Formula  Space group  Case  Method  a-axis length [angstrom]  c-axis lattice parameter [angstrom]  Density ρ [g/cc]  Average nearest-neighbor distance [angstrom]  Minimum distance from Sc to its nearest neighbors [angstrom]  Distance from scandium to the furthest atom in its first coordination sphere [angstrom]  lab value
ScNi5  P6/mmm  -1.6% uniaxial strain along [0001]  GGA-PBE  4.766  3.901  7.325  2.446  2.751  3.079  unstrained ScNi5 (P6/mmm): a = 4.69, c = 3.887 Å (diffraction)